{"formula": "C16H11BrO", "sg": "P21/c", "case": "at 3 GPa", "xc": "HSE06+D3", "atomic volume [A^3/atom]": 9.0, "measured": "C16H11BrO (P21/c) at ambient pressure: volume = 10.64 Å³/atom (153 K, diffraction)"}
{"formula": "C2H4O2SSe", "sg": "Pc", "case": "at 1.5 GPa", "xc": "r2SCAN+rVV10+SOC", "atomic volume [A^3/atom]": 10.6, "measured": "C2H4O2SSe (Pc) at ambient pressure: volume = 11.87 Å³/atom (173 K, diffraction)"}